[PBEsol] CaLi2Sn2Sr [P-3m1, No. 164] (remark: without LO-TO splitting): highest-frequency Γ mode without LO–TO splitting = 349 cm⁻¹
[LDA] L12 HfPt3 [Pm-3m, No. 221], (001) plane strained biaxially by -1.5% (remark: without LO-TO splitting): highest-frequency Γ mode without LO–TO splitting = 186 cm⁻¹
[PBEsol] CdNiC2O6 [R-3], -2% biaxial strain in the (0001) plane (remark: without LO-TO splitting): highest-frequency Γ mode without LO–TO splitting = 1416 cm⁻¹
[LDA] Sn2PbSi [P3m1] (remark: without LO-TO splitting): highest-frequency Γ mode without LO–TO splitting = 419 cm⁻¹
[HSE06] ZnRuGa [Pmmm], on the lattice of MgRuGa (remark: without LO-TO splitting): highest-frequency Γ mode without LO–TO splitting = 293 cm⁻¹
[PBEsol] NbO4Sc [C2/m, No. 12], (001) plane strained biaxially by +0.8% (remark: without LO-TO splitting): highest-frequency Γ mode without LO–TO splitting = 847 cm⁻¹
[SG4] AuCd-type NbPt, shear strain of +3.6% between the [010] and [001] directions (remark: without LO-TO splitting): highest-frequency Γ mode without LO–TO splitting = 216 cm⁻¹
[HSE06+D3] 1T-PtS2, (10-10) plane strained biaxially by -3% (remark: without LO-TO splitting): highest-frequency Γ mode without LO–TO splitting = 359 cm⁻¹; vs expt.: PtS2 (P-3m1): highest zone-centre phonon 343 cm⁻¹ (film, Raman)
[r2SCAN] orthorhombic Br3CsPb (remark: without LO-TO splitting): highest-frequency Γ mode without LO–TO splitting = 148 cm⁻¹
[PBEsol] BaCu2In [R3m, No. 160] (remark: without LO-TO splitting): highest-frequency Γ mode without LO–TO splitting = 191 cm⁻¹
[PBEsol] hexagonal LiO [P63/mmc], -1% biaxial strain in the (11-20) plane (remark: without LO-TO splitting): highest-frequency Γ mode without LO–TO splitting = 831 cm⁻¹; vs expt.: unstrained LiO (P63/mmc): highest zone-centre phonon 790 cm⁻¹ (powder, Raman)
[PET-OMat-S (machine-learned potential)] Sn2Ge2STe3 [R3m] (remark: without LO-TO splitting): highest-frequency Γ mode without LO–TO splitting = 211 cm⁻¹
[BEEF-vdW] LuNbO4 [F-43m, No. 216] (remark: without LO-TO splitting): highest-frequency Γ mode without LO–TO splitting = 936 cm⁻¹
[PBEsol] MoV2W [Fm-3m, No. 225] (remark: without LO-TO splitting): highest-frequency Γ mode without LO–TO splitting = 294 cm⁻¹
[r2SCAN] LaO4Ta [I4_1/a, No. 88] (remark: without LO-TO splitting): highest-frequency Γ mode without LO–TO splitting = 827 cm⁻¹; vs expt.: LaO4Ta (P21/c): highest zone-centre phonon 832 cm⁻¹ (polycrystal, 97.5% dense, infrared reflectivity fit)
[SevenNet-0 (machine-learned potential)] GeLi2SeTe [P2_1/m, No. 11] (remark: without LO-TO splitting): highest-frequency Γ mode without LO–TO splitting = 332 cm⁻¹
[PET-OMat-S (machine-learned potential)] Ag2ZnSnS2Se2 [Fmm2] (remark: without LO-TO splitting): highest-frequency Γ mode without LO–TO splitting = 292 cm⁻¹
[PBEsol] BeS4Zn3 [P-43m, No. 215] (remark: without LO-TO splitting): highest-frequency Γ mode without LO–TO splitting = 506 cm⁻¹
[PBEsol] D022 NbNi3, [110] axis strained uniaxially by -0.5% (remark: without LO-TO splitting): highest-frequency Γ mode without LO–TO splitting = 251 cm⁻¹
[r2SCAN] Cu4SnSb10 [R3m] (remark: without LO-TO splitting): highest-frequency Γ mode without LO–TO splitting = 216 cm⁻¹
[PET-OMAD-S (machine-learned potential)] Al2BiInP2 [P3m1, No. 156] (remark: without LO-TO splitting): highest-frequency Γ mode without LO–TO splitting = 443 cm⁻¹
[PBEsol] Nb10CoRh [C2/m], +1.5% biaxial strain in the (100) plane (remark: without LO-TO splitting): highest-frequency Γ mode without LO–TO splitting = 251 cm⁻¹
[SOGGA] Zn2HgSe2Te [Cm], +0.75% shear strain between [100] and [010] (remark: without LO-TO splitting): highest-frequency Γ mode without LO–TO splitting = 212 cm⁻¹
[MACE-MPA-0 (machine-learned potential)] InPd3 [Pm-3m, No. 221], (111) plane strained biaxially by +0.75% (remark: without LO-TO splitting): highest-frequency Γ mode without LO–TO splitting = 168 cm⁻¹
[PBEsol] Ta2NbSi2 [P4/mbm] (remark: without LO-TO splitting): highest-frequency Γ mode without LO–TO splitting = 472 cm⁻¹
[PBEsol] VW [Fd-3m, No. 227], constrained to the TaW lattice (remark: without LO-TO splitting): highest-frequency Γ mode without LO–TO splitting = 224 cm⁻¹
[rigid-ion Morse (force field)] Li2O3Sn [Cmmm, No. 65] (remark: without LO-TO splitting): highest-frequency Γ mode without LO–TO splitting = 743 cm⁻¹
[rev-vdW-DF2] SSeSr [Cmcm, No. 63] (remark: without LO-TO splitting): highest-frequency Γ mode without LO–TO splitting = 346 cm⁻¹
[SevenNet-0 (machine-learned potential)] CoFeNi5Pt [P4/mmm, No. 123] (remark: without LO-TO splitting): highest-frequency Γ mode without LO–TO splitting = 246 cm⁻¹
[PBEsol] CN2Nb3V [Immm, No. 71] (remark: without LO-TO splitting): highest-frequency Γ mode without LO–TO splitting = 760 cm⁻¹
[MACE-MPA-0+D3(BJ) (machine-learned potential)] Cd3Mg2Se2Te3 [R3m, No. 160] (remark: without LO-TO splitting): highest-frequency Γ mode without LO–TO splitting = 292 cm⁻¹
[PBEsol] PtRuZnZr [F-43m, No. 216] (remark: without LO-TO splitting): highest-frequency Γ mode without LO–TO splitting = 208 cm⁻¹